Calculated properties

PBE predicts that L12 ScGa3 (Pm-3m) has a mean atomic volume of 17.5 Å3/atom. In the lab, it shows a volume of 17.17 Å³/atom (diffraction).
WC predicts that wurtzite BP (P6_3mc) has a mean atomic volume of 11.7 Å3/atom. In experiments on BP (F-43m), the volume is 11.77 Å³/atom (diffraction).
r2SCAN+rVV10 predicts that α-rhombohedral B has a mean atomic volume of 7.2 Å3/atom. When it is measured, the volume is 7.32 Å³/atom (diffraction).
r2SCAN gives tetragonal RuCuTi2 (P4/mmm) a mean atomic volume of 14.3 Å3/atom.
LDA gives cubic K3Ba (Fm-3m) a mean atomic volume of 60.5 Å3/atom.
LDA predicts that rock-salt LiF has a mean atomic volume of 7.5 Å3/atom. In the lab, it shows a volume of 8.17 Å³/atom (diffraction).
PBEsol predicts that cubic Rb2Se (under biaxial strain of -1.5% in the (001) plane) has a mean atomic volume of 40.9 Å3/atom. Measurements on unstrained Rb2Se (Fm-3m) find a volume of 42.97 Å³/atom (diffraction).
MS2 gives B1 MgS a mean atomic volume of 17.5 Å3/atom. Measurements on MgS (Fm-3m) find a volume of 17.61 Å³/atom (diffraction).
r2SCAN predicts that Heusler ScNi2Sn (Fm-3m) has a mean atomic volume of 15.0 Å3/atom. As measured, it has a volume of 15.10 Å³/atom (diffraction).
LDA predicts that cubic LiHgN (F-43m) has a mean atomic volume of 12.9 Å3/atom.
PET-OMat-S (machine-learned potential) predicts that 3C-SiC (F-43m) has a mean atomic volume of 10.5 Å3/atom. Measurements on it find a volume of 10.35 Å³/atom (diffraction).
PBEsol gives tetragonal B2NP (P-4m2) (+3% uniaxial strain parallel to [001]) a mean atomic volume of 8.8 Å3/atom.
PBEsol gives hexagonal La2O2S (P-3m1) a mean atomic volume of 19.3 Å3/atom. Measurements on La2O2S (P-3m1) find a volume of 19.70 Å³/atom (diffraction).
optB86b-vdW gives hexagonal YSeH (P-6m2) (+2.4% uniaxial strain parallel to [11-20]) a mean atomic volume of 16.6 Å3/atom.
PBE gives GaAlP2 (P3m1) (-2% uniaxial strain along [0001]) a mean atomic volume of 20.6 Å3/atom.
PBEsol gives trigonal MgBe2N2 (P-3m1) (+0.5% uniaxial strain parallel to [0001]) a mean atomic volume of 7.7 Å3/atom. In experiments on unstrained MgBe2N2 (P-3m1), the volume is 7.70 Å³/atom (diffraction).